According to vdW-DF-cx, CaGeCl₄ (#13) has an E_f of -1.73 eV/atom.
At the DFT-PBEsol level, BaTa₂O₁₁As₂ (#167) shows an E_f of -2.29 eV/atom.
According to DFT-r2SCAN, CuBSeS (I212121) has an E_f of -0.31 eV/atom.
At the DFT-PBE level, Rh₃AsTe₃ (#8) shows an E_f of -0.35 eV/atom.
According to DFT-r2SCAN, InPt₂Mg (#225) has an E_f of -0.72 eV/atom.
According to DFT-r2SCAN, NaLiS (P4/nmm) has an E_f of -1.40 eV/atom.
At the DFT-r2SCAN level, ZnLiRbO₂ (#119) shows an E_f of -1.68 eV/atom.
According to r2SCAN+rVV10, Pb₄Hf₉C₆ (#166) has an E_f of -0.83 eV/atom.
At the DFT-PBE level, Th₂CN (#166) shows an E_f of -0.93 eV/atom.
According to DFT-PBE, Ru₂Sc₄KTe (#63) has an E_f of -0.68 eV/atom.
According to r2SCAN+rVV10, PbGeS₃ (#14) has an E_f of -0.55 eV/atom.
According to r2SCAN+rVV10, YOBr (#59) has an E_f of -3.18 eV/atom.
At the optB86b-vdW level, WSe₂ (#190) shows an E_f of -0.54 eV/atom. When WSe2 (P63/mmc) is measured, the formation enthalpy is -185.3 kJ/mol (298 K).
According to DFT-PBE, Ir₃Co₅P₄ (#215) has an E_f of -0.50 eV/atom.
At the r2SCAN+rVV10 level, Cd (#164) shows an E_f of 0.01 eV/atom. Experimentally, Cd (α) has a formation enthalpy of -0.14 kcal/mol, or -0.00607 eV/atom.
According to r2SCAN+rVV10, CsPt2Zn2 (I4/mmm) has an E_f of -0.17 eV/atom.